Computed values

compound & symmetry & case & functional & remark & result & measured \\
\hline
MnCoNi3 & Cm & - & r²SCAN & - & lattice parameter a 4.397 Å; b lattice parameter 2.541 Å; lattice constant c 10.19 Å; ρ 8.549 g cm⁻³; nearest-neighbor distance averaged over all atoms 2.481 Å; mean Mn–neighbor distance (12 nearest neighbors) 2.526 Å & - \\
CsRbGeBr4 & I4mm & - & r²SCAN & - & lattice parameter a 5.484 Å; lattice constant c 17.67 Å; ρ 3.816 g cm⁻³; nearest-neighbor distance averaged over all atoms 2.985 Å; d_min(Br–first shell) 2.719 Å; maximum distance from Br to its first-shell neighbors 2.938 Å & - \\
HfW2O8 & C2/m & - & rVV10 & doubtful & lattice parameter a 10.35 Å; b lattice parameter 5.925 Å; lattice constant c 5.753 Å & - \\
L10 TiAl & - & [001] axis strained uniaxially by -3% & r²SCAN & - & lattice parameter a 2.844 Å; lattice constant c 3.932 Å; ρ 3.909 g cm⁻³; nearest-neighbor distance averaged over all atoms 2.812 Å; d_min(Al–first shell) 2.812 Å; maximum distance from Al to its first-shell neighbors 2.844 Å & TiAl (tetragonal P4/mmm): a = 2.826, c = 4.074 Å (phase in multiphase Dy-doped Ti-Al alloy, XRD Rietveld refinement); unstrained TiAl (γ, tetragonal, P4/mmm): density 3.84 g/cm³ \\
AgCuHgGeSe4 & I-4 & - & r²SCAN & - & lattice parameter a 5.920 Å; lattice constant c 11.33 Å; ρ 6.362 g cm⁻³; nearest-neighbor distance averaged over all atoms 2.466 Å & - \\
YScO3 & R3c & - & r²SCAN & - & lattice parameter a 5.563 Å; lattice constant c 14.37 Å; ρ 4.706 g cm⁻³; nearest-neighbor distance averaged over all atoms 2.099 Å & YScO3 (perovskite, Pnma): density 4.931 g/cm³ (from unit-cell volume) \\
ordered Mg0.5Hg0.5O & R-3m & [0001] axis strained uniaxially by -1.2% & r²SCAN & - & lattice parameter a 3.207 Å; lattice constant c 17.90 Å; ρ 8.025 g cm⁻³; nearest-neighbor distance averaged over all atoms 2.015 Å; maximum distance from O to its first-shell neighbors 2.104 Å; average transverse strain 0.345 % & - \\
Li2RaSiS4 & I-42m & - & r²SCAN & - & lattice parameter a 6.659 Å; lattice constant c 8.286 Å; ρ 3.582 g cm⁻³; nearest-neighbor distance averaged over all atoms 2.380 Å & - \\
MgCdZn4Te6 & Pmm2 & - & r²SCAN & - & lattice parameter a 4.403 Å; b lattice parameter 4.404 Å; lattice constant c 18.86 Å; ρ 5.285 g cm⁻³; nearest-neighbor distance averaged over all atoms 2.683 Å & - \\
GeSi7 & Cm & -0.8% biaxial strain in the (001) plane & HSE06 & - & lattice parameter a 12.72 Å; b lattice parameter 3.836 Å; lattice constant c 6.720 Å; ρ 2.768 g cm⁻³; nearest-neighbor distance averaged over all atoms 2.348 Å; d_min(Si–first shell) 2.340 Å & - \\
Al2STe2 & Imm2 & - & r²SCAN & - & lattice parameter a 4.146 Å; b lattice parameter 12.07 Å; lattice constant c 5.927 Å; ρ 3.822 g cm⁻³; nearest-neighbor distance averaged over all atoms 2.379 Å; mean Te–neighbor distance (3 nearest neighbors) 2.658 Å & - \\
TaPd2 & Immm & [001] axis strained uniaxially by -2.25% & r²SCAN & - & lattice parameter a 2.869 Å; b lattice parameter 3.902 Å; lattice constant c 8.253 Å; ρ 14.16 g cm⁻³; nearest-neighbor distance averaged over all atoms 2.748 Å; d_min(Ta–first shell) 2.754 Å & TaPd2 (Immm): a = 2.896, b = 3.79, c = 8.397 Å (diffraction, on the paper's own axes) \\
YTaAs & I4/mmm & +1.5% equibiaxial strain in (001) & r²SCAN & - & lattice parameter a 4.052 Å; lattice constant c 15.22 Å; ρ 9.167 g cm⁻³; nearest-neighbor distance averaged over all atoms 2.849 Å; d_min(Y–first shell) 2.952 Å; maximum distance from Y to its first-shell neighbors 3.038 Å & - \\
Sr3Ca3CoCu2Al3 & Cm & - & r²SCAN & - & lattice parameter a 7.434 Å; b lattice parameter 12.85 Å; lattice constant c 8.141 Å; ρ 2.912 g cm⁻³; nearest-neighbor distance averaged over all atoms 2.800 Å; lattice parameter β (conventional cell) 107.6 deg & - \\
LaBiO2Se & P21/m & - & r²SCAN & - & lattice parameter a 6.845 Å; b lattice parameter 4.105 Å; lattice constant c 7.879 Å; ρ 7.183 g cm⁻³; nearest-neighbor distance averaged over all atoms 2.472 Å; lattice parameter β (conventional cell) 106.6 deg & - \\
NaLi2BiI6 & R3 & - & r²SCAN & - & lattice parameter a 7.689 Å; lattice constant c 21.16 Å; ρ 4.631 g cm⁻³; nearest-neighbor distance averaged over all atoms 3.008 Å; d_min(I–first shell) 2.963 Å; maximum distance from I to its first-shell neighbors 3.259 Å & - \\